Calculated properties

Q: What does ωB97X give for wurtzite magnesium selenide in P63mc?
A: The computed band-gap energy is 8.03 eV.
As measured, MgSe (zinc blende, F-43m) has a band gap of 4.05 eV (300 K).

Q: What does r2SCAN give for rhombohedral Zr2CSn in R-3m?
A: The computed band-gap energy is 0.00 eV.

Q: What does MACE-MPA-0 (machine-learned potential) give for triclinic Pt3Se6S2 in P1?
A: The volume per atom is 20.5 Å³ per atom.

Q: What does r²SCAN+SOC give for rhombohedral AlGa4N2Sb3 in R3m?
A: The DOS within ~0.2 eV of EF is 0.196 states/eV per atom.

Task: estimate the r2SCAN result for trigonal Ag2LaSrSb2 in P-3m1 (in the SrLaPd2Sb2 lattice).
Answer: computed band-gap energy 0.00 eV

Task: estimate the r2SCAN result for TiSiO4 in P63mc.
Answer: E_f -3.09 eV/atom

Task: estimate the PBEsol result for cubic aluminum niobate in F-43m.
Answer: GH 20.56 GPa, Hill-averaged Young's modulus 57.54 GPa, C11 112.8 GPa, C12 86.45 GPa and C44 27.71 GPa

Task: estimate the OFR2 result for cubic AgNi4Sc in F-43m.
Answer: computed band-gap energy 0.00 eV

Q: What does SCAN give for monoclinic LuFCl2 in C2/c (P = 8 GPa)?
A: The computed band-gap energy is 5.36 eV.

Q: What does vdW-DF-C09 give for tetragonal GaAgGeSe4 in I-4?
A: The volume per atom is 25.0 Å³ per atom.

Task: estimate the PBEsol result for monoclinic PbSrC4N4S4 in C2.
Answer: lowest optical phonon frequency at Γ (imaginary shown as negative) 37.48 cm^-1, average electronic part of the relative permittivity 4.617 and mean long-wavelength refractive index 2.149

Task: estimate the LDA result for KCuTe in Cmcm.
Answer: volume per atom 37.6 Å³ per atom
In experiments on KCuTe (P63/mmc), the volume is 28.57 Å³/atom (diffraction).

Q: What does PET-OMat-S+D3(BJ) (machine-learned potential) give for monoclinic AgYS2 in C2?
A: The volume per atom is 21.4 Å³ per atom.

Q: What does PET-MAD-S 1.6 (machine-learned potential) give for rhombohedral lanthanum(III) telluride in R-3c?
A: The volume per atom is 41.5 Å³ per atom.

Q: What does HSE06 give for Ta2Nb2CN in P-3m1?
A: The C33 is 490.6 GPa, the C44 is 132.6 GPa, the Poisson's ratio (Voigt–Reuss–Hill average) is 0.278, the longitudinal wave velocity of the polycrystalline aggregate is 6.272 km/s, the transverse sound velocity vt of the polycrystalline aggregate is 3.477 km/s and the elastic-constant Debye temperature TD is 483.3 K.

Q: What does r2SCAN give for orthorhombic TaCu3S2Te2 in Cmm2 (ε_[010] = -3%, uniaxial)?
A: The lowest optical phonon frequency at Γ (imaginary shown as negative) is 69.38 cm^-1, the average electronic part of the relative permittivity is 7.377 and the mean long-wavelength refractive index is 2.716.

Task: estimate the SCAN+rVV10 result for Al3Ga2P3Se3 in Pmm2.
Answer: volume per atom 22.2 Å³ per atom

Q: What does PET-OMat-S (machine-learned potential) give for trigonal Cd6S5Te in P3m1?
A: The GH is 16.40 GPa, the Hill-averaged Young's modulus is 44.24 GPa, the C11 is 70.94 GPa, the C12 is 39.79 GPa, the C13 is 33.80 GPa and the C33 is 82.87 GPa.

Q: What does TPSS give for orthorhombic Nb5Ta in Cmmm?
A: The DOS within ~0.2 eV of EF is 1.479 states/eV per atom.

Q: What does HSE06 give for trigonal Pd2LuBaP2 in P-3m1?
A: The E_f is -1.27 eV/atom.

Task: estimate the r²SCAN+D3(BJ) result for rhombohedral ZrSc2CaO6 in R3 (P = 7.5 GPa).
Answer: lowest optical phonon frequency at Γ (imaginary shown as negative) 190.5 cm^-1, average electronic part of the relative permittivity 4.207, mean long-wavelength refractive index 2.051 and double refraction (ne − no) -0.076

Task: estimate the mBEEF result for Ca2CdTeO6 in Fm-3m.
Answer: E_f -2.03 eV/atom

Task: estimate the MACE-MPA-0 (machine-learned potential) result for rhombohedral Ta2Ba3O8 in R-3m.
Answer: C11 84.94 GPa, C12 43.50 GPa, C13 56.53 GPa, C33 163.3 GPa, C44 -4.28 GPa and highest zone-center phonon frequency of the computed cell 828.2 cm^-1

Q: What does TASK give for germanium-III ((001) plane strained biaxially by +1.5%)?
A: The computed band-gap energy is 0.92 eV.

Q: What does HISS give for tetragonal Sn3Ge5 in P-4m2 ((110) plane strained biaxially by -0.75%)?
A: The strain energy Es is 1.146 meV atom⁻¹ and the average in-plane normal stress (+ tensile, − compressive) is -0.929 GPa.

Task: estimate the HISS result for cubic WMo3O8 in Pm-3m (remark: doubtful: the cells may be in different spin or electronic states, so their differences needn't come from the stated change).
Answer: magnetic moment 0.33 μB/atom

Task: estimate the PBEsol result for tetragonal YSm2Mg in P4mm.
Answer: E_f -0.03 eV/atom

Task: estimate the BEEF-vdW result for cubic In4Sb3Bi in P-43m.
Answer: volume per atom 38.5 Å³ per atom

Q: What does HSE06 give for tetragonal La2Zn in P4/mmm?
A: The bulk modulus is 34 GPa.

Task: estimate the PBEsol result for tetragonal discandium carbide in I41/amd (in the Sc2O lattice).
Answer: c-axis resistivity–mean free path product 22.96 10⁻¹⁶ Ω m²

Task: estimate the r2SCAN result for orthorhombic PbNb5 in Cmmm.
Answer: lowest optical phonon frequency at Γ (imaginary shown as negative) 84.21 cm^-1

Task: estimate the PET-OMAD-S (machine-learned potential) result for orthorhombic V2Ta in Cmcm.
Answer: lowest optical phonon frequency at Γ (imaginary shown as negative) 99.72 cm^-1